Simulation summary

With GGA-PBE, we obtain for strontium orthotellurate [P2_1/c, #14] a magnetic moment of 0.00 μ_B/atom.
With r²SCAN, we obtain for Sr2PbO4-type cadmium stannate a magnetic moment of 0.00 μ_B/atom.
Calculations on ordered Cd0.5Zn0.5Se [I-42d, #122] with r²SCAN+rVV10 yield a magnetic moment of 0.00 μ_B/atom.
Calculations on MoO3V [R-3, #148] with r²SCAN+U yield a magnetic moment of 0.00 μ_B/atom.
With GGA-PBE, we obtain for B5SiV3 [Cmcm, #63] a magnetic moment of 0.00 μ_B/atom.
Calculations on Cl9Cs3Fe2 [C2/m, #12] with r²SCAN+U+rVV10 yield a magnetic moment of 0.00 μ_B/atom.
With r²SCAN, we obtain for tetragonal calcium manganite a magnetic moment of 0.00 μ_B/atom.
With r²SCAN+rVV10, we obtain for Sb4Te3 [R-3m, #166] a magnetic moment of 0.00 μ_B/atom.
With r²SCAN+rVV10, we obtain for BaBi2K2Mg [Pmc2_1, #26] a magnetic moment of 0.00 μ_B/atom.
With r²SCAN+D4, we obtain for bismuth monobromide [C2/m, #12] a magnetic moment of 0.00 μ_B/atom.
Calculations on ScZrAs2 [R-3m] with r²SCAN yield a magnetic moment of 0.00 μ_B/atom.
Calculations on Ca7N [P-3m1, #164] with r²SCAN+rVV10 yield a magnetic moment of 0.00 μ_B/atom.
With r²SCAN+U+rVV10, we obtain for Fe2LuO4 [P2/m, #10] a magnetic moment of 0.00 μ_B/atom. When Fe2LuO4 (charge-ordered layered rhombohedral-derived, R-3m) is measured, the saturation moment per atom is 0.4143 μB (magnetisation).
With HSEsol, we obtain for tetragonal TlS [I4/mcm] a magnetic moment of 0.00 μ_B/atom.
Calculations on ordered Hg0.5Cd0.5P4 [P-1, #2] with r²SCAN yield a magnetic moment of 0.00 μ_B/atom.
With r²SCAN, we obtain for BeO3Re [R-3c, #167] a magnetic moment of 0.00 μ_B/atom.
With r²SCAN, we obtain for NaAlC [P63/mmc] a magnetic moment of 0.00 μ_B/atom.
Calculations on GePtS [P2_13, #198] with GGA-PBE yield a magnetic moment of 0.00 μ_B/atom.
With r²SCAN, we obtain for ScMn2H4 [I41/a] a magnetic moment of 0.00 μ_B/atom.
With r²SCAN, we obtain for Ga2Na [Imma, #74] a magnetic moment of 0.00 μ_B/atom.
With r²SCAN+D4, we obtain for H6O2Si2 [P1, #1] a magnetic moment of 0.00 μ_B/atom.
Calculations on As6Ir7Zr4 [Im-3m, #229] with GGA-PBE yield a magnetic moment of 0.00 μ_B/atom.
With HSE, we obtain for AlBe2CuSe4 [Pc, #7] a magnetic moment of 0.00 μ_B/atom.
Calculations on SiTc3Zr2 [P6_3/mmc, #194] with r²SCAN yield a magnetic moment of 0.00 μ_B/atom.
With r²SCAN, we obtain for Li2FeO3 [Fdd2] a magnetic moment of 0.17 μ_B/atom.
With r²SCAN, we obtain for Na2Sn3 [P21/m] a magnetic moment of 0.00 μ_B/atom.
With r²SCAN, we obtain for C2LaRe [Cmcm, #63] a magnetic moment of 0.00 μ_B/atom.
With r²SCAN+D4, we obtain for AsBr3Cl14 [R3] a magnetic moment of 0.00 μ_B/atom.
Calculations on PbRaSe2 [Fm-3m, #225] with optB86b-vdW yield a magnetic moment of 0.00 μ_B/atom.
With r²SCAN, we obtain for SiC [Pmn21] a magnetic moment of 0.00 μ_B/atom.
With r²SCAN, we obtain for AgAs2Cs2O7 [Imm2, #44] a magnetic moment of 0.00 μ_B/atom.
Calculations on Fe5Mg5Ni2O7 [P4/mmm, #123] with r²SCAN (remark: the magnetic order is undecided) yield a magnetic moment of 0.93 μ_B/atom.